| Crystal | Space group | System | Method | Remark | Result | measured |
|---|---|---|---|---|---|---|
| FrLi$_{3}$S$_{2}$ | P$\bar{3}$m1 | +1% biaxial strain in the (10-10) plane | r²SCAN+D4+SOC | - | calculated direct gap E$_{g}$,dir 3.159 eV | - |
| ordered Ga$_{0.2}$Al$_{0.8}$N | I$\bar{4}$ | - | HSE06 | - | calculated direct gap E$_{g}$,dir 4.976 eV | - |
| CaAu$_{2}$SiSTe$_{3}$ | Cm | - | HSE06 | - | calculated direct gap E$_{g}$,dir 1.282 eV | - |
| ordered Ge$_{0.25}$Si$_{0.75}$ | Cmcm | -0.75% biaxial strain in the (001) plane | r²SCAN0 | - | calculated direct gap E$_{g}$,dir 1.872 eV | - |
| Sc2InAl2N5 | R3m | - | evGW@r²SCAN | - | calculated direct gap E$_{g}$,dir 3.365 eV | - |
| MgIn$_{2}$SnAs$_{4}$ | I$\bar{4}$2m | at 1 GPa | HSE06 | - | calculated direct gap E$_{g}$,dir 0.941 eV | - |
| F | R-3m | at 4 GPa | rVV10 | doubtful: two programs disagree under rVV10 | calculated direct gap E$_{g}$,dir 1.383 eV | - |
| CsZnAlF$_{6}$ | P312 | - | SCAN+rVV10 | - | calculated direct gap E$_{g}$,dir 6.147 eV | - |
| chalcopyrite ZnGeAs$_{2}$ | I$\bar{4}$2d | -1% uniaxial strain along [100] | HSE06 | - | calculated direct gap E$_{g}$,dir 1.021 eV; energy relative to the unstrained structure 0.558 meV atom⁻¹; σ (uniaxial, tension positive) -0.779 GPa | unstrained ZnGeAs2 (I-42d): band gap = 1.15 eV |
| Al$_{4}$P$_{2}$AsSb | Amm2 | +1.5% biaxial strain in the (001) plane, other dimensions held | HSE06 | - | calculated direct gap E$_{g}$,dir 1.319 eV | - |
| ordered Mg$_{0.5}$Zn$_{0.5}$O | R$\bar{3}$m | -0.8% uniaxial strain along [0001] | HSE06 | - | calculated direct gap E$_{g}$,dir 4.111 eV | Mg0.5Zn0.5O (alloy, P63mc): band gap = 4.5 eV (film) |
| SrCO$_{3}$ | R3m | +2% uniaxial strain along [1-100], other dimensions held | HSE12s | - | calculated direct gap E$_{g}$,dir 6.869 eV; energy relative to the unstrained structure 2.266 meV atom⁻¹; σ (uniaxial, tension positive) 2.726 GPa | - |
| chalcopyrite ZnSiP$_{2}$ | I$\bar{4}$2d | - | HSE06 | - | calculated direct gap E$_{g}$,dir 2.007 eV | smallest direct gap = 2.96 eV (300 K, electroreflectance) |
| perovskite KZnF3 | Pm-3m | - | GW (G₀W₀@r²SCAN) | - | calculated direct gap E$_{g}$,dir 9.636 eV | - |
| BiPO$_{4}$ | Cmcm | at 6 GPa | PBE0 | - | calculated direct gap E$_{g}$,dir 6.398 eV | - |
| BeO | F-43m | -1.5% biaxial strain in the (001) plane | MVS | - | calculated direct gap E$_{g}$,dir 8.810 eV | unstrained BeO (wurtzite, P63mc): band gap = 10.6 eV |
| GaAl$_{2}$PAs$_{2}$ | I$\bar{4}$m2 | -2% uniaxial strain along [001] | HSE06 | - | calculated direct gap E$_{g}$,dir 2.093 eV | - |
| Sc3InO6 | R-3 | - | TM | - | calculated direct gap E$_{g}$,dir 4.099 eV | - |
| Ba$_{3}$O$_{2}$Te | P$\bar{3}$m1 | - | HSE06 | - | calculated direct gap E$_{g}$,dir 1.951 eV | - |
| LuAlO$_{3}$ | R$\bar{3}$c | - | r²SCANh | - | calculated direct gap E$_{g}$,dir 6.906 eV | - |
| tetragonal BaTiO$_{3}$ | P4mm | -1.6% biaxial strain in the (110) plane | HSE06 | - | calculated direct gap E$_{g}$,dir 3.557 eV | unstrained BaTiO3 (tetragonal, P4mm): smallest direct gap = 3.13 eV (single crystal, 298 K, from k^2 extrapolation, optical absorption edge) |
| ZrRuBr6 | P31m | - | vdW-DF2 | - | calculated direct gap E$_{g}$,dir 1.244 eV | - |
| ordered Hf$_{0.5}$Zr$_{0.5}$S$_{2}$ | P2/m | -1.6% biaxial strain in the (001) plane | r²SCANh | - | calculated direct gap E$_{g}$,dir 1.804 eV | - |
| scheelite-type CaMoO4 | I41/a | +0.5% biaxial strain in the (110) plane | HSE06 | - | calculated direct gap E$_{g}$,dir 5.057 eV; energy relative to the unstrained structure 0.276 meV atom⁻¹; direction-averaged in-plane stress σ$_{ip}$ (positive for tension) 0.681 GPa | unstrained CaMoO4 (tetragonal scheelite, I41/a): band gap = 3.79 eV (powder, UV-vis diffuse reflectance) |